r²SCAN run on CaMgSi2O6 (C2/c) finished: Pugh's ductility index (B/G) = 1.98, longitudinal sound velocity = 7.14 km s⁻¹, transverse sound velocity = 3.92 km s⁻¹, average sound velocity = 4.37 km s⁻¹, Debye temperature T_D = 561 K, lower limit of lattice thermal conductivity = 1.5 W/(m·K) [experiment: longitudinal speed of sound = 7700 m/s (diopside, isotropic Voigt-Reuss-Hill average from single-crystal elastic constants), transverse speed of sound = 4390 m/s, or 4.39 km/s (diopside, isotropic average, natural mineral), mean speed of sound = 4.989 km/s (measured elastic constants), Debye temperature = 662 K (298 K, from elastic constants)]
r²SCAN run on Mn6TmGe6 (P6/mmm) (remark: metallic, and in good metals electrons carry most of the heat) finished: Pugh's ductility index (B/G) = 1.37, longitudinal sound velocity = 5.70 km s⁻¹, transverse sound velocity = 3.46 km s⁻¹, average sound velocity = 3.83 km s⁻¹, Debye temperature T_D = 468 K, lower limit of lattice thermal conductivity = 1.2 W/(m·K)
r²SCAN run on Zn3BaP3 (Pm-3n) (remark: metallic, and in good metals electrons carry most of the heat) finished: Pugh's ductility index (B/G) = 5.14, longitudinal sound velocity = 4.25 km s⁻¹, transverse sound velocity = 1.67 km s⁻¹, average sound velocity = 1.89 km s⁻¹, Debye temperature T_D = 203 K, lower limit of lattice thermal conductivity = 0.55 W/(m·K)
r²SCAN run on Mo5Ti2 (R-3m) (remark: metallic, and in good metals electrons carry most of the heat) finished: Pugh's ductility index (B/G) = 2.99, longitudinal sound velocity = 6.03 km s⁻¹, transverse sound velocity = 2.90 km s⁻¹, average sound velocity = 3.26 km s⁻¹, Debye temperature T_D = 388 K, lower limit of lattice thermal conductivity = 1.1 W/(m·K)